Calculated properties

## CdSb-type zinc monoarsenide
DFT-HSE06 results
calculated band gap: 0.9 eV
experiment: band gap = 0.9 eV (diffuse reflectance)

## β-Li3PO4 (Pmn21)
an optimally tuned hybrid results
calculated band gap: 10.3 eV
experiment: Li3PO4 (Pnma): optical gap = 8.16 eV (single crystal, 293 K, optical absorption edge at K = 100 cm-1)

## NO3Br (P212121)
r2SCAN+D4 results
calculated band gap: 2.5 eV

## copper ruthenium oxide (CuRuO₄) (No. 65)
DFT-HSE06 results
calculated band gap: 1.3 eV

## RaZnOSe (No. 63)
DFT-HSE06 results
calculated band gap: 2.6 eV

## bismuth telluride (Bi₂Te) (No. 164)
DFT (LDA) results
calculated band gap: 0.0 eV

## copper magnesium aluminum oxide (CuMg₁₄AlO₁₆) (No. 47)
DFT-HSE06 results
calculated band gap: 2.7 eV

## TaNbMo (Fmm2)
r2SCAN+rVV10 results
calculated band gap: 0.0 eV

## Cs₂HgGeTe₄ (No. 121)
DFT-HSE06 results
calculated band gap: 1.2 eV

## Bi₆TeO₁₂ (No. 148)
DD-r2SCANH with spin-orbit coupling results
calculated band gap: 3.8 eV

## Cd(H₂PO₂)₂ (cadmium hypophosphite) (No. 15)
DD-r2SCANH with spin-orbit coupling results
calculated band gap: 8.5 eV

## GaSbO₄ (gallium antimonate) (No. 14)
DFT-HSE06 results
calculated band gap: 3.1 eV